Calculated properties

tetragonal Cl1 O1 Sc1 (P4/nmm)
functional: r2SCAN+D4
magnetic moment: 0.0 μB per atom

cubic Cd1 In3 (Pm-3m)
functional: r²SCAN
cell volume per atom: 25 Å³ per atom

hexagonal Ga3 H1 Hf3 Mo2 (P63/mcm)
functional: r²SCAN
magnetic moment: 0.0 μB per atom

tetragonal Sc2 Tc1 (I4/mmm)
functional: isotropic Eliashberg theory in PBEsol
superconducting Tc within the isotropic approximation to Eliashberg theory: 5.2 K

PbGa2Sb2O7 (R32)
functional: r²SCAN
cell volume per atom: 17 Å³ per atom

Ca2NdAlO5 (P4mm)
functional: r²SCAN
density: 4.92 g/cc

hexagonal Ge1 Ni2 Zr1 (P63/mmc)
functional: r²SCAN
density: 8.20 g/cc
energy of cohesion: 5.36 eV/atom
total density of states (TDOS) at EF: 0.645 per eV per atom

tetragonal PbSnF4
functional: r²SCAN
magnetic moment: 0.0 μB per atom

orthorhombic F1 H2 Li3 (Cmcm)
functional: r²SCAN
high-frequency dielectric constant: 2.66
frequency of the lowest Γ-point optical mode: 91 1/cm
highest optical phonon frequency for q → 0 including the nonanalytic term: 1181 1/cm
mean wavenumber of the polar vibrational modes: 326 1/cm

trigonal Ge2 Li7 (P-3m1)
functional: GGA-PBEsol
enthalpy of formation: -0.3 eV/atom

B1 KH
functional: r2SCAN+rVV10
calculated Eg^dir: 3.82 eV

tetragonal Ca1 O2 Sr1 (I41/amd)
functional: a calculation of effective masses (r2SCAN on HSE06's structure, without spin-orbit coupling)
r2SCAN-calculated average mh*: 1.46 m0
electron effective mass for density of states calculations: 0.66 m0
effective electron mass mn* in the direction of lowest mass: 0.45 m0
electron effective mass in the heaviest direction: 1.08 m0
energy of the next band above the CBM at the same k-point, relative to the CBM: 0.97 eV
density of states effective mass of holes mdh: 6.21 m0

tetragonal Ba1 H1 Li1 Se1 (P4/nmm)
functional: r²SCAN
cell volume per atom: 22 Å³ per atom

trigonal Au3 Li2 Sn1 (P-3m1)
functional: PBEsol with the coupling to phonons
electronic specific heat coefficient γ: 5.88 mJ/(mol K²)

tetragonal As1 O1 Sb1 Sr4 (I4mm)
functional: r2SCAN+rVV10
cell volume per atom: 29 Å³ per atom

InB5O8(OH)2 (C2)
functional: HSE
calculated Eg^dir: 6.75 eV
calculated band gap including spin-orbit coupling: 6.65 eV

zinc-blende ZnSe (F-43m)
functional: PBEsol, with HSE06's band energies
momentum relaxation time τm for holes: 31 fs
μh (best axis, full matrix elements): 81 cm2/V·s
HSE06 valence-band density-of-states mass: 0.99 m0
magnitude of the Seebeck coefficient at a hole concentration of 10¹⁸ cm⁻³ in that model: 450 μV K⁻¹
hole weighted mobility μw (mobility × DOS mass^(3/2)): 80 cm2/V·s
acoustic scattering fraction of the p-type resistivity ρac/ρ (nearest 5%): 5 %

AuScSe2 (R-3m)
functional: r²SCAN
cell volume per atom: 26 Å³ per atom

orthorhombic As2 Cd1 Li4 (Pmm2)
functional: derived from G0W0 from r2SCAN (with r2SCAN's spin-orbit coupling added)
calculated G0W0+SOC band-gap mismatch relative to a target of 2.3 eV: 0.65 eV

Tl2Te3 (Pnma)
functional: r²SCAN
remark: without LO-TO splitting
highest phonon wavenumber at q = 0 (without LO–TO splitting): 148 1/cm

cubic F3 Li1 Ra1 (Pm-3m)
functional: r2SCAN, of the electrons alone, at long wavelengths
n: 1.600
birefringence δ: 0.000

CuAu-type MgIn
functional: phonons alone in r2SCAN, at 300 K
electron λ_mfp (300 K, r2SCAN): 15.8 nm

D022 TiAl3 (I4/mmm)
functional: r²SCAN
electrical resistivity of a square nanowire 8 nm wide at 300 K (r2SCAN): 26.9 micro-ohm cm

K2NiTe (Cmcm)
functional: r²SCAN
high-frequency dielectric constant: 10.93

chalcopyrite MgGeAs2, temperature: 300
functional: Boltzmann equation in PET-OMAD (on a structure that the potential relaxed and DFT didn't)
direction-averaged lattice thermal conductivity at 300 K from the phonon BTE with a machine-learning interatomic potential: 7.70 W m⁻¹ K⁻¹
phonon thermal conductivity in the direction of highest conductivity at 300 K from Boltzmann transport calculations with an ML potential: 7.70 W m⁻¹ K⁻¹
Boltzmann-transport lattice thermal conductivity κl along the poorest-conducting direction at 300 K from a machine-learned force field: 7.60 W m⁻¹ K⁻¹
κL anisotropy (max/min) at 300 K from the phonon BTE with an ML potential: 1.01
Tr(κL)/3 of the isotope-pure crystal at 300 K from the phonon Boltzmann equation with an ML interatomic potential: 7.80 W m⁻¹ K⁻¹
average phonon linewidth as a percentage of frequency at 300 K from a BTE calculation with a machine learning potential (MLP): 1.0 %

orthorhombic SiP2 (Pnma)
functional: r²SCAN
magnetic moment: 0.0 μB per atom

monoclinic Mo1 P2 (C2/m)
functional: r2SCAN+rVV10
density: 6.01 g/cc
formation energy ΔEcp relative to the most competing phases: 34 meV atom⁻¹
energy of cohesion: 4.91 eV/atom
total density of states (TDOS) at EF: 0.21 per eV per atom

tetragonal Hg2 Rh1 (P4/mmm)
functional: GGA-PBE
cell volume per atom: 22 Å³ per atom
lab value: volume = 20.70 Å³/atom (diffraction)

monoclinic Cu2 Ga2 S1 Te3 (Cm)
functional: HSE
calculated Eg^dir: 1.20 eV

GaCl3 (C2/m)
functional: r2SCAN+D4
density: 2.51 g/cc
formation energy ΔEcp relative to the most competing phases: -154 meV atom⁻¹
lab value: GaCl3 (phase not stated): density = 2.47 g/cm³ (298 K)

orthorhombic B1 F1 Ti1 (Cmcm)
functional: r2SCAN+rVV10, for the best-conducting or the mean polarisation
lowest plasmon energy for the most conductive or the average polarisation: 11.99 eV

rhombohedral F6 Ga1 Nb1 (R-3)
functional: r2SCAN+rVV10
enthalpy of formation: -3.0 eV/atom